Computed values

| Formula | System | Method | Mean atomic volume [Å³ per atom] | observed |
|---|---|---|---|---|
| fluorite-type cobalt disilicide | -1% equibiaxial strain in (001) | GFN1-xTB (tight binding) | 13.6 | unstrained CoSi2 (Fm-3m): volume = 12.87 Å³/atom (diffraction) |